Computed values

* NaCu3O2 (Ibam, orthorhombic): r2SCAN density 5.35 g/cm³, cohesive energy 3.85 eV/atom
* PtGa (P2_13, cubic), compare: structure: PBEsol volume in PBEsol 14.73 Å³ per atom, formation energy in PBEsol -0.664 eV per atom; vs experimental value: formation enthalpy -115 kJ/mol (give or take 0.024, by direct synthesis calorimetry)
* ScNiP (F-43m, cubic): r²SCAN+rVV10 volume 14.9 Å³/atom
* TlGaBr2F2 (P4/mmm, tetragonal): r2SCAN energy of formation -1.76 eV/atom